Calculated properties

We ran hybrid DFT (HSE06) on Ca1 Co7 Hf5 Sb8 Ta1 Ti1 (R3m) and found that its theoretical bandgap energy is 0.00 eV. When an ordered Ge₀.₀₆₂₅Si₀.₉₃₇₅C(001) slab (P4̄2m) is calculated with DFT (r2SCAN) (remark: may be polar), the surface energy γ is 3.39 J/m^2. When Ba2 Na2 O1 (P6₃/mmc) is calculated with DFT (r2SCAN), the rigidity modulus is 6 GPa and the Young's modulus is 16 GPa. When Ca2 N11 Si6 Ta1 (P4bm) is calculated with DFT (r2SCAN), the bulk modulus is 131 GPa. When In4 Na16 Si1 Te12 (I23) is calculated with hybrid DFT (HSE06), the formation energy per atom is -0.84 eV atom⁻¹. When Ba2 Bi1 Ir1 O6 (C2/m) is calculated with DFT (r2SCAN) (remark: the magnetic order is undecided), the net magnetization is 0.00 μ_B/atom. We ran r2SCAN+rVV10 on Sb2 Se2 Te1 (R3̄m) and found that its density is 6.07 g/cm^3, its formation energy with respect to competing phases is 47 meV per atom and its cohesive energy (E_coh) is 2.89 eV atom⁻¹. We ran DFT (r2SCAN) on Au9 La1 Pd3 (C2/m) and found that its formation energy per atom is -0.33 eV atom⁻¹. When KCuO2 (C2/m) is calculated with r2SCAN+U, the V/N is 14.7 Å³/atom. Experimentally, KCuO2 (Cmcm) has a volume of 17.33 Å³/atom (diffraction). We ran DFT (r2SCAN) on half-Heusler YPdBi (F4̄3m) and found that its net magnetization is 0.00 μ_B/atom. We ran DFT (r2SCAN) on Al2 C1 Ta3 (P4₁32) and found that its V/N is 14.7 Å³/atom. We ran r2SCAN+rVV10 on Cl1 F8 P1 (P1̄) and found that its density is 2.86 g/cm^3, its formation energy with respect to competing phases is -5 meV per atom and its cohesive energy (E_coh) is 3.19 eV atom⁻¹.